{"formula": "Cu3Au-type TiPt₃", "xc": "DFT (PBEsol)", "formation energy [eV/atom]": -0.88}
{"formula": "hexagonal MoReS₂Te₂", "sg": "P6̄m2, no. 187", "xc": "PBE+D3(BJ)", "formation energy [eV/atom]": -0.29}
{"formula": "orthorhombic Nb-Co-Al compound NbCoAl", "sg": "Amm2, no. 38", "xc": "DFT (PBE)", "formation energy [eV/atom]": -0.38}
{"formula": "V2SSe3", "sg": "P-3m1", "xc": "r2SCAN meta-GGA", "remark": "doubtful: it includes the strain energy of another functional's geometry", "formation energy [eV/atom]": -0.87}
{"formula": "trigonal Mg₆O₄SeS", "sg": "P3̄m1, no. 164", "xc": "PBE+D3(BJ)", "formation energy [eV/atom]": -1.98}
{"formula": "CsRbSn2Br6", "sg": "P4/mmm", "xc": "LAK", "remark": "doubtful: it includes the strain energy of another functional's geometry", "formation energy [eV/atom]": -1.45}
{"formula": "tetragonal Ni-Cu-Al compound Ni₂CuAl₂", "sg": "I4/mmm, no. 139", "xc": "r2SCAN meta-GGA", "remark": "doubtful: it includes the strain energy of another functional's geometry", "formation energy [eV/atom]": -0.40}
{"formula": "monoclinic HgZnGa₄S₈ (mercury zinc gallium sulfide)", "sg": "C2, no. 5", "xc": "DFT (PBEsol)", "remark": "doubtful: it includes the strain energy of another functional's geometry", "formation energy [eV/atom]": -0.65}
{"formula": "tetragonal Al₃Ge₂ (aluminum germanide)", "sg": "P4/mbm, no. 127", "xc": "r2SCAN meta-GGA", "formation energy [eV/atom]": 0.25}
{"formula": "Ba2MnNiO6", "sg": "P4/mmm", "xc": "SCAN", "remark": "doubtful: it includes the strain energy of another functional's geometry", "formation energy [eV/atom]": -2.13}
{"formula": "orthorhombic cobalt monosilicide", "sg": "Pnma, no. 62", "xc": "r2SCAN meta-GGA", "remark": "doubtful: it includes the strain energy of another functional's geometry", "formation energy [eV/atom]": -0.39, "measured": "CoSi (P213): formation enthalpy = -100 kJ/mol (298 K)"}
{"formula": "orthorhombic Sr₂AuN (strontium gold nitride)", "sg": "Cmcm, no. 63", "xc": "PET-MAD-S 1.6 (machine-learned potential)", "formation energy [eV/atom]": -0.77}
{"formula": "MoSi2-type CuZr₂", "xc": "MACE-MPA-0 (machine-learned potential)", "formation energy [eV/atom]": -0.14, "measured": "formation enthalpy = -32.85 kJ/mol (high-temperature calorimetry)"}
{"formula": "Hg6SSe5", "sg": "P3m1", "xc": "DFT (PBEsol)", "formation energy [eV/atom]": -0.19}
{"formula": "monoclinic ZrNb₃O₈ (zirconium niobium oxide)", "sg": "Cm, no. 8", "xc": "DFT (PBEsol)", "formation energy [eV/atom]": -2.71}
{"formula": "trigonal Mn₃Al₂Ge₄O₁₄", "sg": "P321, no. 150", "xc": "PBE+U", "formation energy [eV/atom]": -2.30}
{"formula": "trigonal TiSnS₄ (titanium tin sulfide)", "sg": "P3̄m1, no. 164", "xc": "PBE+D3(BJ)", "formation energy [eV/atom]": -0.95}
{"formula": "rhombohedral ordered Cd₀.₅Zn₀.₅S", "sg": "R3m, no. 160", "xc": "DFT (PBE)", "remark": "doubtful: it includes the strain energy of another functional's geometry", "formation energy [eV/atom]": -0.66}
{"formula": "tetragonal Ga₃P₂Bi", "sg": "I4̄m2, no. 119", "xc": "PBE+D3(BJ)", "formation energy [eV/atom]": -0.16}
{"formula": "trigonal VMoN₂ (vanadium molybdenum nitride)", "sg": "P3m1, no. 156", "xc": "r2SCAN meta-GGA", "formation energy [eV/atom]": -0.92}
{"formula": "rhombohedral CuNbO₃ (copper niobium oxide)", "sg": "R3̄, no. 148", "xc": "PBE+D2", "remark": "doubtful: it includes the strain energy of another functional's geometry", "formation energy [eV/atom]": -1.91}
{"formula": "trigonal ordered AlSe₀.₇₅S₀.₂₅", "sg": "P3m1, no. 156", "xc": "r2SCAN+D4", "formation energy [eV/atom]": -0.87}
{"formula": "rhombohedral PdCoSi₄ (palladium cobalt silicide)", "sg": "R3̄m, no. 166", "xc": "DFT (PBEsol)", "formation energy [eV/atom]": -0.45}
{"formula": "rocksalt magnesium selenide", "sg": "Fm3̄m, no. 225", "xc": "DFT (PBE)", "formation energy [eV/atom]": -1.24, "measured": "formation enthalpy = -272 kJ/mol (NaCl type (B1), 298 K)"}
{"formula": "monoclinic ScVO₂F₂", "sg": "C2/c, no. 15", "xc": "PBE+U", "formation energy [eV/atom]": -3.33}
{"formula": "monoclinic Cd₅Pb₃Te₈ (cadmium lead telluride)", "sg": "Cm, no. 8", "xc": "PET-OMAD-S (machine-learned potential)", "formation energy [eV/atom]": -0.30}
{"formula": "rhombohedral AuAlS₂ (gold aluminum sulfide)", "sg": "R3m, no. 160", "xc": "DFT (PBEsol)", "formation energy [eV/atom]": -0.45}
{"formula": "rhombohedral Pt₂Si₃C₃Sn₂", "sg": "R3m, no. 160", "xc": "r2SCAN meta-GGA", "remark": "doubtful: it includes the strain energy of another functional's geometry", "formation energy [eV/atom]": 0.06}
{"formula": "trigonal Ga₃AlAs₃Sb", "sg": "P3m1, no. 156", "xc": "MACE-MPA-0 (machine-learned potential)", "formation energy [eV/atom]": -0.29}
{"formula": "SnGe3", "sg": "P3m1", "xc": "DFT (PBE)", "remark": "doubtful: it includes the strain energy of another functional's geometry", "formation energy [eV/atom]": 0.07}
{"formula": "hexagonal BiVS₄ (bismuth vanadium sulfide)", "sg": "P6̄m2, no. 187", "xc": "PBE+D3(BJ)", "formation energy [eV/atom]": -0.32}
{"formula": "GeSb2Se4", "sg": "R3m", "xc": "DFT (PBEsol)", "remark": "doubtful: it includes the strain energy of another functional's geometry", "formation energy [eV/atom]": -0.27}